rhombohedral Ca$_{4}$N$_{2}$ClI in No. 166 (under biaxial strain of +2.4% in the (11$\bar{2}$0) plane) was studied in r2SCAN, where its computed E$_{g}$ equals 2.64 eV. Within HSEsol, tetragonal La$_{3}$Ga$_{2}$ in No. 139 (under biaxial strain of -3% in the (001) plane) (remark: doubtful: it relaxed to a cell whose proportions differ from the given one's by over 8%) is found to have a computed E$_{g}$ of 0.00 eV. Within HSE06, cubic AgMgRhH$_{6}$ in No. 216 is found to have a computed E$_{g}$ of 3.06 eV. Within r2SCAN+D3(BJ), SiGe3S8 in I-42m is found to have a computed E$_{g}$ of 1.47 eV. Cu2As in Fm-3m was studied in GAM, where its computed E$_{g}$ equals 0.00 eV. rhombohedral ordered InP$_{0.875}$As$_{0.125}$ in No. 160 was studied in HSE06, where its computed E$_{g}$ equals 1.08 eV. Measurements on unstrained Nb3Ge (Pm-3n) find a band gap of 0 eV (a metal, no gap). Within HSE06, A15 Nb$_{3}$Ge in No. 223 (+1.5% uniaxial deformation along [001]) is found to have a computed E$_{g}$ of 0.00 eV. Within HISS, rhombohedral ordered Mg$_{0.2}$Cd$_{0.8}$Se in No. 160 (under biaxial strain of +1.2% in the (0001) plane) is found to have a computed E$_{g}$ of 2.13 eV. Within mBEEF, monoclinic MnVCo$_{6}$Ga$_{4}$ in No. 12 (remark: doubtful) is found to have a computed E$_{g}$ of 0.00 eV. In the lab, unstrained YCuO2 (phase not stated) shows an optical gap of 3.5 eV. Within r2SCAN+D3(BJ)-ATM, hexagonal delafossite YCuO$_{2}$ (-0.8% uniaxial deformation along [0001]) is found to have a computed E$_{g}$ of 2.94 eV. Y2LuAlO6 in R-3 (-1% biaxial strain in the (10-10) plane) was studied in r2SCAN0+SOC, where its computed E$_{g}$ equals 6.95 eV. Within HSE06, NbW2C in Cmcm is found to have a computed E$_{g}$ of 0.00 eV. tetragonal RbNa$_{2}$CuSe$_{2}$ in No. 107 was studied in HSE06, where its computed E$_{g}$ equals 2.68 eV. As measured, GaAs0.6Sb0.4 (alloy, F-43m) has a band gap of 0.95 eV (298 K, E0 transition; flash-evaporated films and bulk samples, optical measurement). tetragonal ordered GaAs$_{0.6}$Sb$_{0.4}$ in No. 119 (using the In$_{5}$As$_{3}$Sb$_{2}$ cell parameters) was studied in PBEsol, where its computed E$_{g}$ equals 0.00 eV. Within HSE12, Cd3ZnS2Te2 in R3m is found to have a computed E$_{g}$ of 1.24 eV. trigonal AlBPSb in No. 156 (under biaxial strain of +2% in the (0001) plane) was studied in r2SCAN, where its computed E$_{g}$ equals 0.96 eV.